formula & symmetry & system & functional & remark & result & expt. \\
\hline
WMoS4 & P-6m2 & - & PBE0 & - & calculated bandgap energy 2.06 eV & WMoS4 (alloy, P63/mmc): band gap 1.4 eV (photoluminescence at ambient conditions) \\
Bi2O2Te & I4/mmm & - & PBEsol & - & average DOS within approximately ±0.2 eV of the Fermi level 0.044 states/eV per atom; Voigt–Reuss–Hill shear modulus 38.60 GPa; VRH Young's modulus 99.90 GPa; second-order elastic constant C11 146.7 GPa; second-order elastic constant C12 75.16 GPa; second-order elastic constant C13 49.78 GPa & - \\
hexagonal Ag2O & P-3m1 & +1.5% biaxial strain in the (0001) plane & PBEsol & - & average DOS within approximately ±0.2 eV of the Fermi level 0.606 states/eV per atom; ⟨v_F⟩ 3.992 10⁵ m/s; strain energy per atom 1.320 meV per atom; half-trace of the in-plane stress tensor (compression negative) 1.171 GPa & - \\
Zn3SeTe2 & P3m1 & - & PBE & - & conduction-band effective mass 0.08 mₑ & - \\
InAlN2 & Pmn21 & - & MACE-MPA-0 (machine-learned potential) & without LO-TO splitting & maximum zone-center phonon frequency (no LO-TO splitting) 702 cm-1 & - \\
Ga7P4As3 & R3 & -0.5% (0001) biaxial strain & PET-MAD-S 1.6 (machine-learned potential) & - & V/N 21.1 Å3/atom & - \\
Ti2MoAlC2 & P63mc & - & r2SCAN & - & V/N 12.4 Å3/atom & - \\
ordered GaP0.5As0.25Sb0.25 & R3m & - & PBEsol & - & ΔH_f -0.25 eV/atom & - \\
TaNb5C6 & Pmm2 & - & PET-OMAD-S (machine-learned potential) & without LO-TO splitting & maximum zone-center phonon frequency (no LO-TO splitting) 608 cm-1 & - \\
cubic perovskite CaTiO3 & - & under 2.5 GPa pressure & mBJ & - & calculated bandgap energy 2.95 eV & CaTiO3 (Pnma) at ambient pressure: band gap 3.3 eV (powder, diffuse reflectance) \\
ordered Cs0.6Rb0.4Cl & P4/mmm & - & LDA & - & conduction-band effective mass 0.59 mₑ & - \\
ordered ZnTe0.5S0.25Se0.25 & Amm2 & under 2 GPa pressure & TASK & - & conduction-band effective mass 0.22 mₑ & - \\
NbVO5 & Cm & under 4 GPa pressure & r2SCAN & - & calculated smallest valence-to-conduction band gap at the same k-point 2.229 eV & - \\
ZrTiFe2H2 & Amm2 & - & PBE & - & a-axis length 4.193 Å; length of lattice vector b 2.995 Å; lattice parameter c 10.03 Å; theoretical density 6.662 g/cm^3; ⟨d_NN⟩ 1.875 Å & - \\
ordered Sn0.25Si0.75O2 & C2/m & -0.5% (100) biaxial strain & GLLB-SC & - & calculated smallest valence-to-conduction band gap at the same k-point 6.204 eV & - \\
ordered In0.5GaAl0.5O3 & Cm & - & MACE-MPA-0 (machine-learned potential) & - & ΔH_f -2.20 eV/atom & - \\
Sc2Co21B6 & Fm-3m & - & PBE & - & a-axis length 10.54 Å & a = 10.546 Å (Cr23C6 type (tau)) \\
NbWS3Te & Pm & -0.5% (001) biaxial strain & PBE+D3(BJ) & doubtful & average DOS within approximately ±0.4 eV of the Fermi level 0.514 states/eV per atom & - \\
ordered NbS1.5Se0.5 & P3m1 & +2% (0001) biaxial strain & PBE+D3(BJ) & - & a-axis length 3.397 Å; lattice parameter c 11.93 Å; theoretical density 5.027 g/cm^3; ⟨d_NN⟩ 2.499 Å; smallest first-neighbour distance of niobium 2.463 Å; first-shell Nb bond distance (max.) 2.610 Å & - \\
LiAgTe & F-43m & - & PBE+D3(BJ) & - & Voigt–Reuss–Hill shear modulus 13.23 GPa; VRH Young's modulus 36.16 GPa; second-order elastic constant C11 57.05 GPa; second-order elastic constant C12 39.49 GPa; second-order elastic constant C44 17.41 GPa & - \\
MoSe2 & - & ultrathin sheet, at the lattice parameters of MoS2 & AM05 & - & electron affinity (EA) 3.74 eV & - \\
HfGe2WO8 & Cmm2 & - & PBEsol & - & theoretical density 8.161 g/cm^3; ⟨d_NN⟩ 1.943 Å; a-axis length 6.452 Å; length of lattice vector b 6.458 Å; lattice parameter c 6.208 Å; mean Hf-site bond distance (CN = 6) 2.066 Å & - \\
Gd3RuAu5 & R-3 & - & PBE+U & - & V/N 21.7 Å3/atom & - \\
WMoS2Se2 & P3m1 & +4.5% biaxial strain in the (0001) plane & LDA & - & calculated smallest valence-to-conduction band gap at the same k-point 1.048 eV & WMoS2Se2 (alloy, P63/mmc): optical gap 1.74 eV (nanostructure, UV-Vis absorbance) \\
Ta2ReMoSe8 & P3m1 & - & vdW-DF-cx & - & calculated bandgap energy 0.00 eV & - \\
InGaAlAs3 & Cm & under uniaxial strain of +1% in the [001] direction & GW (G0W0 from PBE) & - & calculated smallest valence-to-conduction band gap at the same k-point 1.255 eV & - \\
SrScSn2Si2 & Amm2 & -1.5% biaxial strain in the (001) plane & PBEsol & - & average DOS within approximately ±0.2 eV of the Fermi level 0.455 states/eV per atom; half-trace of the in-plane stress tensor (compression negative) -1.665 GPa & - \\
Ga5PSb4 & P4/mmm & at 6 GPa & LDA & doubtful & average DOS within approximately ±0.2 eV of the Fermi level 0.414 states/eV per atom & - \\
Cs2PtI6 & Fm-3m & at the lattice parameters of Rb2PtI6 & PBEsol & - & calculated bandgap energy 0.24 eV & unstrained Cs2PtI6 (Fm-3m): optical gap 1.3 eV (powder, UV-vis-NIR with integrating sphere) \\
NiAl & R-3m & - & PBEsol & doubtful & lattice parameter c 11.58 Å & - \\
ordered Zr0.75Hf0.25O2 & P-4m2 & +3% (110) biaxial strain & PBE & - & calculated smallest valence-to-conduction band gap at the same k-point 4.058 eV & - \\
FeCoNi2 & Pmm2 & +2.4% biaxial strain in the (010) plane & PBEsol & - & V/N 10.8 Å3/atom & - \\